DFT results

At the r2SCAN+U+rVV10 level, LiMnPO4·6H2O (R3) shows a magnetic moment of 0.00 μB/atom.
According to r2SCAN+rVV10, Rb2S4TaTl (I-42m) has a density of 4.70 g/cm³, an energy above competing phases of 27 meV/atom and a cohesive energy of 4.32 eV/atom.
According to r²SCAN, FeMoN2 (Cm) has a volume of 9.8 Å³/atom.
According to r2SCAN+rVV10, Cs2RbCaCl5 (P4/mmm) has a formation energy of -2.49 eV/atom.
At the r²SCAN level, BiF4Tl (P2_1/m) shows a computed band gap of 4.14 eV.
According to r2SCAN+rVV10, Ca7Cl2Se6 (P4/mmm) has a density of 3.45 g/cm³, an energy above competing phases of 58 meV/atom and a cohesive energy of 4.66 eV/atom.
According to r²SCAN, AsNTh (P4/nmm) (NSP calculation) has a volume of 21.2 Å³/atom.
According to r²SCAN, CoGa4RuSc3 (P-6) (remark: the magnetic order is undecided) has a magnetic moment of 0.00 μB/atom.
At the r²SCAN level, RbMn2PPo (I4mm) shows a computed least direct gap of 1.25 eV.
Experimentally, Fe2O5P (Pnma) has an ordered moment of 4.22 μB (for Fe, the larger of two iron sites, at 12.1 K). According to r²SCAN, beta-Fe2O5P has a largest atomic moment of 3.71 μB and a lead of parallel spins over the best other order of -90 meV per magnetic atom.
According to r2SCAN+U, CaFe7O12 (Immm) (remark: the magnetic order is undecided) has a largest atomic moment of 3.93 μB, a magnetisation of 0.00 T and a lead of parallel spins over the best other order of -163 meV per magnetic atom.
According to r²SCAN, F6FeGa (R-3) has a density of 4.12 g/cm³, an energy above competing phases of 13 meV/atom and a cohesive energy of 4.35 eV/atom.
According to HSE, Co2Cs3O5 (P2_12_12_1) has a computed least direct gap of 2.77 eV and a density of 4.77 g/cm³.
At the GGA-PBE level, AlCuTa (Cmcm) shows a formation energy of -0.28 eV/atom.
As measured, CoGe1.5S1.5 (alloy, skutterudite-type, ordered anions, R3) has a density of 5.57 g/cm³ (298 K, X-ray density). According to r²SCAN, Co2Ge3S3 (R-3) has a density of 5.54 g/cm³, an energy above competing phases of 72 meV/atom, a cohesive energy of 4.09 eV/atom and a states at Fermi level of 0.01 per eV per atom.
According to HSE, La2MgS4 (Pnma) has a computed least direct gap of 3.73 eV, a density of 3.61 g/cm³ and an energy above competing phases of 55 meV/atom.
At the r²SCAN level, AgLaO6Ti2 (R32) shows a density of 6.25 g/cm³, an energy above competing phases of 46 meV/atom and a cohesive energy of 6.30 eV/atom.
According to r²SCAN, BeNiSi2Y (I-4m2) has a shear modulus of 87 GPa and a Young's modulus of 214 GPa.
According to r2SCAN+rVV10, CaMn3Te4 (Fdd2) has a density of 5.65 g/cm³, an energy above competing phases of 64 meV/atom and a cohesive energy of 3.66 eV/atom.
At the GGA-PBE level, MgAg5Ga3 (R-3c) shows a volume of 17.9 Å³/atom.
According to r2SCAN+rVV10, F8SnTi (P2/c) has a density of 4.04 g/cm³, an energy above competing phases of 54 meV/atom and a cohesive energy of 4.65 eV/atom.
At the r²SCAN level, Sc3Pt4Al2 (P-62m) shows a volume of 17.6 Å³/atom.
According to r²SCAN, WMo3Si8 (P4/mmm) has a shear modulus of 199 GPa and a Young's modulus of 460 GPa.
At the r²SCAN level, PtH (P63/mmc) shows a volume of 9.0 Å³/atom.